Simulation summary

Calculations on Sc4CoAg3 (P4/mmm) (+1.2% uniaxial strain along [001]) with AM05 yield a calculated band gap E_g of 0.00 eV.
With r2SCAN+D3(BJ), we obtain for C26H16 (P-1) (P = 0.5 GPa) a calculated band gap E_g of 0.00 eV. In the lab, C26H16 (P-1) at ambient pressure shows an optical gap of 1.4 eV (lowest singlet exciton).
Calculations on RbKMgSnTe4 (I222) with revTPSS yield a calculated band gap E_g of 1.23 eV.
Calculations on chalcopyrite CuInS2 (I-42d) with HSE06 yield a calculated band gap E_g of 1.23 eV. Experiment gives CuInS2 (I-42d) a band gap of 1.39 eV (powder, diffuse reflectance).
Calculations on C8H5FN4 (P-1) (P = 3 GPa) with rVV10 yield a calculated band gap E_g of 2.17 eV.
With GW (G₀W₀@PBE), we obtain for PbSc2ZrO6 (R32) a calculated band gap E_g of 3.37 eV.
Calculations on SnS2 (P21/c) with r2SCAN+D3(BJ) yield a calculated band gap E_g of 2.18 eV. As measured, SnS2 (P-3m1) has a band gap of 2.22 eV (single crystal, n-type, grown by chlorine vapor transport).
With ωB97X, we obtain for BeCdHgSe3 (P3m1) (ε_biax = +1% in the (0001) plane) a calculated band gap E_g of 5.59 eV.
With HSEsol, we obtain for ordered Ta0.5Nb0.5Pd2 (Cmmm) (ε_biax = -2% in the (001) plane) a calculated band gap E_g of 0.00 eV.
With OFR2, we obtain for V7Ag (I4/mmm) a calculated band gap E_g of 0.00 eV.
Calculations on Na2Cu2CrTe4 (C2/m) with LDA yield a calculated band gap E_g of 0.00 eV.
With GW (G₀W₀@PBE), we obtain for InGa2Al3N6 (P3m1) (-2.25% biaxial strain in the (0001) plane) a calculated band gap E_g of 2.13 eV.
Calculations on CdHgZn2S4 (I-42m) (uniaxial strain ∥ [001]: -1%) with EV93 yield a calculated band gap E_g of 1.63 eV.
Calculations on Zr2Sn (P4/nmm) with HSE06 yield a calculated band gap E_g of 0.00 eV.
Calculations on AlB2-type VB2 (P6/mmm) (-1.6% biaxial strain in the (0001) plane) with LAK yield a calculated band gap E_g of 0.00 eV. Experiment gives unstrained VB2 (P6/mmm) a band gap of 0 eV (a metal, no gap).
Calculations on MgZnMo2O8 (P2) with HSE06@PBE yield a calculated band gap E_g of 4.21 eV.